[PBEsol] MgHgTe2 [R3m], (11-20) surface, 9.2 Å film: ionization energy = 5.38 eV
[r2SCAN] In₂GaN₃ [P3m1, No. 156], neutral Ga monovacancy (V_Ga) (site 1 of 2), supercell of 36 atoms: net spin moment of the cell = 3 μB, largest spin moment on one atom = 0.513 μB
[PBE] SiGe [Cm, No. 8]: lattice constant a = 13.16 Å, lattice constant b = 3.967 Å, lattice constant c = 9.713 Å
[PBEsol] InCu7O4 [C2/m], neutral Cu vacancy (site 4 of 4), 24-atom cell, from the pure elements: formation energy = 0.40 eV
[PBE] Cd₂ZnS₃ [C2, No. 5], (100) surface, 18.0 Å thin film (remark: doubtful: it includes the strain energy of another functional's geometry): surface energy = 0.43 J/m²
[revTPSS] stannous sulfide [Pnma, No. 62], (010) surface, 8.0 Å thin film: ionization energy = 5.13 eV; vs observed: SnS (Pnma): ionisation energy 4.71 eV (single crystal, 300 K, XPS)
[HSE06@PBE] Al₄PAs₂Sb [Pmm2, No. 25]: calculated widest gap near the Fermi level = 1.290 eV, calculated gap between filled and empty levels = 1.290 eV
[r2SCAN] SnSi5C6 [P31m], neutral C vacancy (site 3 of 3), 36-atom cell: mean outward shift of the defect site's first shell of neighbours = -0.031 Å, largest shift of a host atom = 0.484 Å
[PBE+SOC] LiIr3 [Imm2], Pd substituting for Ir (next to 8 Ir and 4 Li), 16.7% Pd: density of states within about 0.4 eV of the Fermi level = 0.723 states/eV per atom
[PBE] TaNb₃Al₁₂ [Pmmm, No. 47], substitutional vanadium on the Nb site (site 2 of 2), 1 out of 6: substitution energy = 0.63 eV
[r2SCAN+D3(BJ)] BiSbSeTe₂ [P2₁/m, No. 11]: volume = 32.0 Å³ per atom
[SevenNet-0 (machine-learned potential)] RuIr [R-3m], Ni substituting for Ru, 1 in 16: substitution energy = 0.52 eV
[PBE0@PBE] alpha-germanium(II) selenide, atomically thin sheet, thickness of 2 layers: calculated band gap = 1.94 eV; vs observed: GeSe (Pnma): band gap 1.26 eV (nanostructure, 4 layers, diffuse reflectance)
[LDA] PtSeTe [P3m1, No. 156], atomically thin sheet, layer number N = 1 (remark: doubtful: it includes the strain energy of another functional's geometry): formation energy = -0.15 eV per atom
[LDA] GeSSe, atomically thin sheet (remark: doubtful): work function = 5.68 eV
[PBE+D3(BJ)] NbSnS₃Se [P3m1, No. 156]: lattice constant a = 3.546 Å, lattice constant c = 11.62 Å
[PBE] L12 TaCo₃, (111) surface, 10.5 Å thin film: mean distance to the nearest neighbour = 2.523 Å, distance between the film's outermost nuclei = 8.286 Å, shortest distance between two atoms = 2.510 Å
[PBE] KYF4 [R-3m], (11-20) surface, 10.1 Å film: surface energy = 0.38 J/m²
[HSE06@PBE] GaPO4 [I-4], (100) surface, 7.4 Å film: electron affinity = 4.88 eV
[PBEsol] BaAl₂B₂O₇ [R32, No. 155], neutral Ba monovacancy (V_Ba), supercell of 48 atoms: calculated widest gap near the Fermi level = 4.835 eV, calculated gap between filled and empty levels = 0.000 eV; vs observed: undoped BaAl2B2O7 (R32): optical gap 6.19 eV
[PBEsol] C16 Al₂Cu, (101) surface, 5.6 Å thin film: surface energy = 1.31 J/m²
[PBEsol] Cu [Fm-3m], (111) surface, 8.4 Å film: work function = 4.88 eV; vs observed: work function 4.94 eV (single crystal, (111) face, clean surface)
[WC] NiTi₂, film with its surfaces parallel to the (111) planes, around 10 angstroms thick, outermost titanium swapped out for tungsten: density of states within about 0.2 eV of the Fermi level = 1.251 states/eV per atom
[PBE] Zr3Si3N8 [C2]: density = 4.619 g/cm³, mean distance to the nearest neighbour = 1.813 Å, lattice constant a = 9.385 Å, lattice constant b = 7.400 Å, lattice constant c = 6.703 Å, β of the conventional cell = 133.5 °
[SevenNet-l3i5 (machine-learned potential)] Pt₂Ni₂GeSi [P3m1, No. 156]: bulk modulus = 159 GPa
[PBE] GaAlBAs₃ [P3m1, No. 156], (112̄0) surface, 7.7 Å thin film: electron affinity = 4.28 eV
[vdW-DF-cx] CdCl2-type cobaltous chloride [R3̄m, No. 166], atomically thin sheet, layer number N = 1: cleavage energy = 0.29 J/m²
[PBEsol] SnHfO₄ [Cmmm, No. 65], substitutional Si on the Hf site (Si_Hf), 1 out of 4: calculated widest gap near the Fermi level = 2.302 eV, calculated gap between filled and empty levels = 2.302 eV
[optB88-vdW] Cu2SnBi [P-6m2] (remark: without LO-TO splitting): highest zone-center phonon = 202 cm⁻¹
[PBE+D3(BJ)] ZrSnS₄ [P2/m, No. 10]: volume = 22.2 Å³ per atom
[LDA] HfScN2 [P4/mmm]: density of states within about 0.4 eV of the Fermi level = 0.197 states/eV per atom, highest zone-centre vibration of the computed cell = 533.6 cm⁻¹
[revPBE+D3] Cu₂InGaO₄ [P3̄m1, No. 164], neutral In monovacancy (V_In), supercell of 32 atoms: net spin moment of the cell = 3 μB, largest spin moment on one atom = 0.267 μB